Calculated properties

crystal; symmetry; system; theory; remark; calculated band gap [eV]; experimental value
Nb₂CrMn; Fm3̄m; -; PBEsol; -; 0.0; -
In₄GaAlAs₆; Cm; -; PBE0; -; 1.4; -
Mn₆C₂O; Cmmm; -; PBEsol; -; 0.0; -
TaNb5C3S6; Cm; -; r2SCAN; -; 0.0; -
Sr₄Zr₃TiO₁₂; P4/mmm; at 2 GPa; HSE06; -; 3.3; -
Ca₂HfTiO₆; I4/m; +1.6% uniaxial strain along [100]; HSE06; -; 4.5; -
LuCoF5; C2/c; -; HSE06; -; 5.1; -
ZrSe₂; R3m; on the lattice of MoSe2; GFN1-xTB (tight binding); doubtful: it relaxed to a cell whose proportions differ from the given one's by over 8%; 0.1; unstrained ZrSe2 (1T, P-3m1): band gap = 1.2 eV
ZrSn₂PtSe₈; P2/m; at 1 GPa; HSE12; -; 1.0; -
Ir3CuAl6; P3m1; +2% biaxial strain in the (0001) plane; PBEsol; -; 0.0; -
InCl₃; -; two-dimensional structure; LDA; -; 3.9; -
HgZn₃Se₄; P4̄m2; -; HSEsol; -; 1.5; -